[revPBE+D3] CuSnO2 in P4mm: density of states within about 0.2 eV of the Fermi level = 0.396 states/eV per atom, mean Fermi velocity = 3.482 10⁵ m/s
[DFT (r2SCAN)] PbCdS2 in P3m1, at 1 GPa: calculated smallest direct gap = 2.126 eV
[revTPSS] NbW2 in I4/mmm: volume = 16.2 Å³/atom
[DFT-PBEsol] Al9Ta2Ti in Fmmm, (001) in-plane biaxial strain of +1.5%, no out-of-plane cell relaxation: lowest optical phonon at the zone centre (negative if imaginary) = 96.05 cm⁻¹
[LAK] HfTaGeO6 in Imm2, at 10 GPa: density of states within about 0.2 eV of the Fermi level = 0.094 states/eV per atom
[bond-order (force field)] ZnCdTe2 in R3m, under biaxial strain of +1% in the (0001) plane (remark: without LO-TO splitting): highest zone-center phonon = 223 cm-1
[PW91] Ga2RuLi in Fm-3m: volume = 14.0 Å³/atom [lab value: volume 14.03 Å³/atom (diffraction)]
[DFT-PBEsol] delta′-LiAl3 in Pm-3m: volume = 16.1 Å³/atom
[DFT-PBEsol] BiSe in P21/c: calculated band gap = 0.00 eV
[DFT (r2SCAN)] ZnSiN2 in R3m, with the lattice vectors of ZnGeN2: calculated band gap = 0.66 eV
[rSCAN] Fe3LaSi2 in P6/mmm, under biaxial strain of -2.4% in the (0001) plane (remark: doubtful): energy relative to the unstrained cell = 12.53 meV/atom
[rev-vdW-DF2] MgSnSSe in P-6m2: lattice constant a = 4.054 Å, lattice constant c = 17.54 Å, density = 3.380 g/cm³, mean distance to the nearest neighbour = 2.562 Å, shortest distance from Mg to its first shell of neighbours = 2.347 Å, longest distance from Mg to its first shell of neighbours = 2.347 Å
[DFT (r2SCAN)] W2ZnMgO8 in P2, external pressure of 12 GPa: calculated band gap = 3.38 eV
[PBEsol+D3] Sr-åkermanite (MgSr2Si2O7) (remark: doubtful: it includes the strain energy of another functional's geometry): formation energy = -3.06 eV/atom [lab value: formation enthalpy -921.74 kcal/mol, or -3.3309 eV/atom (298 K)]
[SevenNet-l3i5 (machine-learned potential)] Ga2Zn2Sr in P4/nmm: volume = 20.9 Å³/atom
[DFT-PBE] pyrophanite (TiMnO3) in R-3, under +1.12% shear between [1-100] and [11-20] (remark: doubtful): hole mass (harmonic mean over directions) = 2.839 m_e
[PBE+D3(BJ)] Zn2NCl in R3m, under biaxial strain of -1% in the (0001) plane: energy relative to the unstrained cell = 2.288 meV/atom, mean in-plane stress, positive in tension = -2.080 GPa
[DFT (r2SCAN)] InN in F-43m, +1% biaxial strain in the (111) plane: volume = 15.9 Å³/atom [lab value: unstrained InN (P63mc): volume 15.39 Å³/atom (diffraction)]
[GFN1-xTB (tight binding)] 3R-MoS2 in R3m, +2.25% shear strain between [0001] and [11-20] (remark: doubtful: it relaxed to a cell whose proportions differ from the given one's by over 8%; without LO-TO splitting): highest zone-center phonon = 403 cm-1 [lab value: unstrained MoS2 (P63/mmc): highest zone-centre phonon 470 cm⁻¹ (300 K, infrared reflectivity)]
[DFT-PBEsol] SnCu3 in P63/mmc: density of states within about 0.2 eV of the Fermi level = 0.251 states/eV per atom
[r2SCAN+D3(BJ)] NbWS2Te2 in P-6m2: calculated band gap = 0.00 eV
[DFT (LDA)] H2O in P42nm, +2.4% uniaxial strain along [001]: energy relative to the unstrained cell = 0.320 meV/atom, uniaxial stress, positive in tension = 0.905 GPa
[PET-OMAD-S (machine-learned potential)] TiTe2 in Fd-3m, with the lattice vectors of SnTe2: lowest optical phonon at the zone centre (negative if imaginary) = 55.50 cm⁻¹
[DFT-PBEsol] Cu2Ni2Co in R3m, under biaxial strain of -0.5% in the (0001) plane: magnetic moment = 0.43 μB/atom
[PW91] Co3PdGeSi3 in R3 (remark: doubtful: it includes the strain energy of another functional's geometry): formation energy = -0.34 eV/atom
[PW91] AlRhCo in P3m1: density of states within about 0.2 eV of the Fermi level = 0.863 states/eV per atom, mean Fermi velocity = 2.994 10⁵ m/s, spin polarisation near the Fermi level = -34.76 %, largest spin moment on one atom = 0.960 μB
[rSCAN] CrSBr in Pmmn, [001] axis strained uniaxially by +1.6%: largest spin moment on one atom = 2.876 μB [lab value: unstrained CrSBr (orthorhombic FeOCl-type, Pmmn): ordered moment 3.09 μB (for Cr, 1.8 K, neutron powder diffraction)]
[revPBE] HfSiS in P4/nmm: calculated band gap = 0.00 eV [lab value: band gap 0 eV (PbFCl-type tetragonal, metallic, no gap)]
[PET-OMAD-S (machine-learned potential)] Ti2Hf2S4TeSe3, 2D sheet, uniaxial strain of -1.5% parallel to the shortest primitive vector: energy relative to the unstrained cell = 1.579 meV/atom, uniaxial stress, positive in tension = -0.932 N/m
[DFT (LDA)] B2 AgLa: density of states within about 0.2 eV of the Fermi level = 1.065 states/eV per atom, mean Fermi velocity = 4.751 10⁵ m/s
[DFT (LDA)] GaInPSb in Pmm2, under biaxial strain of +1% in the (001) plane (remark: without LO-TO splitting): highest zone-center phonon = 307 cm-1
[PET-OMAD-S+D3(BJ) (machine-learned potential)] ilmenite SnCdO3, [0001] axis strained uniaxially by +0.8%: volume = 12.8 Å³/atom